Computed values

At the vdW-DF3-opt1 level, the (001) surface plane of Ba2Si (Pnma) (19.9 Å thick) shows a surface energy γ of 0.55 J/m2.
At the HSE06 level, arsenic incorporated on the oxygen sublattice (4-fold site) in Zn3V2O8 (Cmce) (substituted fraction x = 1/16) shows a calculated largest energy gap near the Fermi level of 1.099 eV, a calculated HOMO-LUMO energy gap ΔEHL of 0.135 eV, a net spin magnetization integrated over the cell of 1 Bohr magnetons and a maximum local spin moment of 0.351 Bohr magnetons. Measurements on undoped Zn3V2O8 (Cmce) find a band gap of 2.96 eV (powder, UV-vis absorption edge with integrating sphere).
At the HSE06 level, platinum incorporated on the nickel sublattice in Ni2AgSn4 (R-3m) (substituted fraction x = 1/8) shows an electronic DOS in a window of about ±0.4 eV centered on the Fermi energy of 0.289 states/eV per atom.
At the SevenNet-0 (machine-learned potential) level, LiNbO3-type MgTiO3 (R3c) shows a G_VRH of 64.36 GPa, an E_VRH of 169.1 GPa, an elastic constant C11 of 270.8 GPa, an elastic constant C12 of 119.2 GPa, an elastic constant C13 of 88.92 GPa and an elastic constant C33 of 234.8 GPa.